Calculated properties

Compound	Space group	System	measured	Method	Remark	Mean atomic volume [Å^3/atom]
cubic Li-Nb-Ru-Pb compound LiNbRuPb	F-43m, cubic	-	-	HSE06 hybrid DFT	-	16
TiVGe	I4/mmm	-	-	SevenNet-l3i5 (machine-learned potential)	-	15
monoclinic C10H8BrSb3O2	P2_1/m, monoclinic	-	-	r2SCAN+D3(BJ)	-	14
Ga4Al3InAs6Sb2	Cm	-1.2% uniaxial strain along [100]	-	r2SCAN meta-GGA	-	25
trigonal VMoSiC3	P3m1, trigonal	-	-	DFT (PBEsol)	-	11
orthorhombic Fe-Co-Ni compound Fe5Co2Ni	Cmm2, orthorhombic	-	-	PET-OMat-S (machine-learned potential)	-	11
tetragonal Co-Pt-Cu compound CoPt2Cu	P4/mmm, tetragonal	-	-	EAM (force field)	-	13
Mn3Au11	C2/m	-	-	DFT (PBEsol)	-	16
Y3Co2Sn3	C2/m	-2.25% biaxial strain in the (001) plane	-	DFT (PBEsol)	-	21
monoclinic C3H9ClSi	P2_1/m, monoclinic	-	volume = 11.72 Å³/atom (157 K, diffraction)	HSE06+D3	doubtful: two programs disagree under rVV10	11
KAlSiO4	I-4	-	KAlSiO4 (P63): volume = 14.32 Å³/atom (diffraction)	DFT-LDA	-	15
orthorhombic Fe-Ni-Mn compound Fe4Ni3Mn	Pmmm, orthorhombic	-	-	HISS	doubtful: it relaxed to a cell whose proportions differ from the given one's by over 8%	13
rhombohedral tin sulfide (SnS2)	R-3m, rhombohedral	+2.4% axial strain in the [1-100] direction	-	HSE06+D3	-	24
orthorhombic ordered Mg0.5Zn0.5Te	Pmn2_1, orthorhombic	+2% axial strain in the [100] direction	-	HSE06 hybrid DFT	-	32
rhombohedral Cd-Cu compound Cd6Cu	R-3, rhombohedral	-	-	DFT (PBEsol)	-	19
Ta2MoGa2	P4/mbm	-	-	DFT (PBEsol)	-	16
MoSeTe	P1	-	-	r2SCAN+D3(BJ)	-	24
tetragonal uranium manganese germanide (UMn2Ge2)	I4/mmm, tetragonal	-	volume = 17.12 Å³/atom (diffraction)	r2SCAN meta-GGA	doubtful	19
Cu2InBSe4	Fmm2	-	-	DFT (PBEsol)	doubtful: it relaxed to a cell whose proportions differ from the given one's by over 8%	20
monoclinic barium bismuth arsenide (Ba3Bi2As4)	C2/c, monoclinic	-	-	DFT (PBEsol)	-	33
cubic Zn3GeO	Pm-3m, cubic	-	-	r2SCAN meta-GGA	-	14
1T-PtSe2	-	biaxially strained by +2.25% in the (0001) plane	unstrained PtSe2 (P-3m1): volume = 20.18 Å³/atom (diffraction)	r2SCAN+D3(BJ)	-	21
FeIr4In3	P4/mmm	-	-	DFT (PBEsol)	-	16
monoclinic titanium vanadium nitride (TiVN2)	C2/m, monoclinic	+0.75% axial strain in the [001] direction	-	r2SCAN meta-GGA	-	9